{"formula": "RuTi2Sr3O9", "sg": "P4/mmm", "xc": "HSE", "computed energy band gap [eV]": 0.00}
{"formula": "Sn3SSeTe", "sg": "Cm", "xc": "PET-OMAD-S (machine-learned potential)", "remark": "without LO-TO splitting", "maximum zone-center phonon frequency (no LO-TO splitting) [cm^-1]": 176}
{"formula": "Ni9Al2Ge", "sg": "P-3m1", "xc": "GGA-PBE", "total magnetic moment per atom [μB per atom]": 0.11}
{"formula": "wurtzite GaAs", "xc": "GGA-PBEsol", "average volume per atom [Å3/atom]": 23.0, "measured": "GaAs (F-43m): volume = 22.59 Å³/atom (diffraction)"}